Formula	Symmetry	System	Functional	Work function Φ [eV]	observed
Y3Co8Ge	P63/mmc	(0001) surface	DFT-r2SCAN	2.7	-
Hf3GaN(011) surface	Cmcm	-	DFT-r2SCAN	3.8	-
2H-NbSe2(0001) surface	P6_3/mmc	-	DFT-r2SCAN	5.7	NbSe2 (P63/mmc): work function 5.9 eV
Nb6Tc7Al(3-2-12) surface	R-3	-	DFT-r2SCAN	4.5	-
Pd2AuHg(111) surface	P4/mmm	-	DFT-r2SCAN	4.9	-
Bi2S(0001) surface	P-3m1	-	r2SCAN+rVV10	5.2	-
Pt4Cu2ZnAl(111) surface	P4/mmm	-	DFT-r2SCAN	4.8	-
LiRh4In5(511) surface	Cmmm	-	r2SCAN+rVV10	4.4	-
ZrPt5Al(171) surface	Cmmm	-	DFT-r2SCAN	5.0	-
Ta3Re4Al(314) surface	I4/mmm	-	DFT-PBEsol	4.4	-
C15 Laves phase BaPd2(331) surface	Fd-3m	-	DFT-r2SCAN	2.6	-
Sc5Ti2Al13(113) surface	P4/mmm	-	DFT-r2SCAN	4.0	-